First-principles data

Li4NI (No. 129) was studied in HSE06+D3, where its theoretical smallest direct gap equals 1.314 eV. Within HSE06, antiperovskite SnCa3O is found to have a lowest optical phonon at the zone centre (negative if imaginary) of 114.0 cm⁻¹. Within PBEsol0, alpha-FeBiO3 (-2% (0001) biaxial strain) is found to have a volume of 11.8 Å³ per atom. In experiments on unstrained FeBiO3 (R3c), the volume is 12.40 Å³/atom (10 K, diffraction). Cd5S3SeTe (R3m) was studied in MS-PBEl, where its volume equals 28.4 Å³ per atom. HInSe2 (No. 160) was studied in r2SCAN, where its formation energy equals -0.37 eV per atom. Within PBEsol, Y2Ga2Se (R-3m) (remark: without LO-TO splitting) is found to have a highest zone-center phonon of 271 cm⁻¹. Within HSE06, TiNiSi4 (P4/mmm) (-0.8% biaxial strain in the (100) plane) is found to have a theoretical band gap of 0.00 eV. Within AM05, AuScO2 (No. 194) (-1% (0001) biaxial strain) is found to have a hole mass (harmonic mean over directions) of 0.600 m_e. NiMoSi2 (No. 129) was studied in LDA (VWN), where its density of states within about 0.2 eV of the Fermi level equals 0.233 states/eV per atom. Within HSE06, PdZr8 (No. 139) is found to have a formation energy of -0.04 eV per atom. Within mBEEF, phi-AgIn2 (I4/mcm) is found to have a theoretical band gap of 0.00 eV. When AgIn2 (I4/mcm) is measured, the band gap is 0 eV (C16, a metal, no gap). Within HSE06, Pb5S4Te (No. 166) (+2% (11-20) biaxial strain) is found to have a lattice constant a of 4.344 Å, a lattice constant c of 53.67 Å, a density of 7.467 g/cm³, a mean distance to the nearest neighbour of 3.017 Å, a shortest distance from Te to its first shell of neighbours of 3.230 Å and a longest distance from Te to its first shell of neighbours of 3.236 Å. Within r2SCAN, YAsS2 (No. 8) is found to have a hole mass (harmonic mean over directions) of 1.080 m_e, a shear modulus (Hill average) of 15.09 GPa, a Young's modulus (Hill average) of 38.27 GPa, a Poisson's ratio (Hill average) of 0.268 and a longitudinal speed of sound in a polycrystal of 3.723 km/s. Al2CaC2 (No. 164) was studied in PBEsol, where its bulk modulus equals 130 GPa. paramontroseite VO2 (No. 62) (shear strain of +3.6% between the [001] and [100] directions) was studied in BEEF-vdW, where its density of states within about 0.4 eV of the Fermi level equals 0.534 states/eV per atom, its spin polarisation near the Fermi level equals 96.90 %, its largest spin moment on one atom equals 1.073 μB, its energy relative to the unstrained cell equals 2.027 meV/atom and its shear stress equals 1.623 GPa. Within MACE-MPA-0 (machine-learned potential), Al3CuTi2 (No. 166) (+2.25% (11-20) biaxial strain) is found to have an energy relative to the unstrained cell of 11.64 meV/atom and a mean in-plane stress, positive in tension of 5.152 GPa.